Simulation summary

PBE+D3(BJ) gives CaCdBr4 (space group C2/m) (on the lattice of CaCdCl4) a K0 of 48 GPa.
r²SCAN+D3(BJ) predicts that triclinic ordered AgCd0.5Hg0.5AsS3 (space group P1) (remark: doubtful: it includes the strain energy of another functional's geometry) has an E_form of -0.3 eV per atom.
LDA predicts that InGa3Te2Se2 (space group P3m1) (+2% uniaxial strain along [0001]) has an energy relative to the unstrained structure of 0.874 meV atom⁻¹ and a uniaxial stress σ (positive in tension) of 0.464 GPa.
PBE predicts that monoclinic GeSi2O6 (space group C2) (-2% uniaxial deformation along [100]) has an energy relative to the unstrained structure of 1.245 meV atom⁻¹ and a uniaxial stress σ (positive in tension) of -1.277 GPa.
PBE+D3(BJ) predicts that InGaS2 (space group P-6m2) has a lowest optical phonon frequency at Γ (imaginary shown as negative) of 26.34 cm⁻¹.
WC gives hexagonal YB2 (space group P6/mmm) (fixed ScB2 cell) a calculated Eg of 0.0 eV. In the lab, unstrained YB2 (phase not stated) shows a band gap of 0 eV (metallic, no gap).
MACE-MPA-0 (machine-learned potential) predicts that rhombohedral LaScO3 (space group R-3c) has an atomic volume of 13 Å³ per atom. In experiments on LaScO3 (Pnma), the volume is 13.31 Å³/atom (diffraction).
LDA gives monoclinic NbW2MoSi8 (space group P2/m) (remark: doubtful: it includes the strain energy of another functional's geometry) an E_form of -0.5 eV per atom.